DFT results

Ce2NAs (P3m1) by WC -> largest atomic spin magnetic moment 1.108 Bohr magnetons
InScO3 (R-3), -0.5% biaxial strain parallel to (0001) by GGA-PBEsol -> calculated energy band gap 2.99 eV
tetragonal ZrO2, +1% biaxial strain parallel to (110) by GW (G0W0 from PBE) -> calculated minimum direct band gap 5.563 eV; vs measured: ZrO2 (tetragonal, P42/nmc): smallest direct gap 5.87 eV (film, nanostructure, 5 nm layers in Al2O3 nanolaminate, Al2O3 absorption subtracted, optical transmission and reflection)
InB2Sb3 (Imm2) by PBE+D3 (remark: doubtful: it includes the strain energy of another functional's geometry) -> enthalpy of formation 0.38 eV atom⁻¹
InSc2N3 (P-3m1), +0.8% biaxial strain in the (0001) plane by SevenNet-0 (machine-learned potential) -> volume per atom 12.0 A^3/atom
BiSb3Se2Te4 (R3m) by PET-OMat-S+D3(BJ) (machine-learned potential) -> K0 29 GPa
rock-salt SnS, with the lattice vectors of SnSe by GGA-PBE -> modulus of rigidity (Hill average) 25.25 GPa, Young's modulus (Voigt–Reuss–Hill average) 60.77 GPa, C11 78.82 GPa, C12 11.82 GPa, C44 20.87 GPa, Poisson's ratio (Voigt–Reuss–Hill average) 0.203; vs measured: SnS (Pnma): shear modulus 23.1 GPa (at room temperature, from the speeds of sound, on a sintered polycrystal); unstrained SnS (Pnma): Young's modulus 39.6 GPa (ultrasonic pulse echo), Poisson's ratio 0.37 (ultrasonic pulse echo)
Al4S3Se3 (P2/m), +1.5% uniaxial strain along [100], other dimensions held by PBEsol+D3(BJ) -> conduction-band effective mass 0.29 mₑ